First-principles data

MACE-MPA-0 (machine-learned potential) run on BaPdPt2O6 in Cmmm finished: bulk modulus B = 138 GPa
PET-OMAD-S (machine-learned potential) run on MgGa2SnN4 in I-42m finished: minimum optical phonon frequency ω_min at the Γ point (imaginary modes negative) = 166.6 1/cm, direction-averaged lattice contribution to the thermal conductivity at room temperature = 57.62 W/mK, κ_lat ⊥ c at room temperature = 57.88 W/mK, c-axis lattice thermal conductivity at room temperature = 57.09 W/mK, direction-averaged lattice contribution to the thermal conductivity at room temperature with every element isotopically pure = 63.54 W/mK
AM05 run on LaNiO3 in Imma finished: calculated energy band gap = 0.00 eV [measured: LaNiO3 (phase not stated): band gap 0 eV (metallic, no gap)]
r2SCAN+SOC run on Mg6Tl2N in Fm-3m finished: atomic volume = 19.0 Å³ per atom
MACE-MPA-0 (machine-learned potential) run on BaSr2CaO4 in Cmmm finished: Hill shear modulus = 51.32 GPa, Young's modulus (Voigt–Reuss–Hill average) = 127.9 GPa, maximum zone-centre phonon frequency ω_max of the modelled cell = 399.9 1/cm, alloy formation enthalpy from the Cmmm parent compounds BaSr3O4 and BaCa3O4 = -2.061 meV atom⁻¹, ν_VRH = 0.246, polycrystalline longitudinal sound velocity = 5.583 km/s
DFT-LDA run on PbHfO3 in R3c (remark: doubtful: it includes the strain energy of another functional's geometry) finished: formation energy from the elements = -2.92 eV per atom
DFT-LDA run on alpha-As2Te3 in C2/m, -4.5% uniaxial strain along [001] finished: minimum optical phonon frequency ω_min at the Γ point (imaginary modes negative) = 49.53 1/cm
r2SCAN meta-GGA run on CsCl-type PdLi finished: density = 7.262 g/cm3, mean nearest-neighbor separation = 2.563 Å, lattice parameter a = 2.959 Å, average distance from the Li site to its 8 nearest neighbors = 2.563 Å [measured: a = 2.977 Å (diffraction)]
DD-r2SCANH run on strontium molybdate (SrMoO4) in P4/nbm finished: calculated direct gap E_g,dir = 5.923 eV
DFT (PBEsol) run on BaLuO6I in P312, +2% biaxial strain in the (0001) plane finished: E_strain = 8.452 meV atom⁻¹, mean in-plane stress σ_∥ (positive = tensile) = 4.119 GPa
PET-OMat-S (machine-learned potential) run on NbPd in Pmma (remark: without LO-TO splitting) finished: highest phonon wavenumber at q = 0 (without LO–TO splitting) = 200 1/cm
PET-MAD-S 1.6 (machine-learned potential) run on Cd2HgZnSe3S in Pmm2, ε_biax = +2.4% in the (001) plane finished: atomic volume = 26.8 Å³ per atom
PET-OMat-S (machine-learned potential) run on CaZnBr2 in R-3m (remark: without LO-TO splitting) finished: highest phonon wavenumber at q = 0 (without LO–TO splitting) = 224 1/cm
DFT (PBEsol) run on InAsS4 in I-4 finished: m_e* = 0.76 m₀
r2SCAN meta-GGA run on ScCu2YO4 in P-3m1 finished: atomic volume = 14.0 Å³ per atom
HSE06 hybrid DFT run on K3MgCdBiO6 in C2 finished: calculated energy band gap = 2.99 eV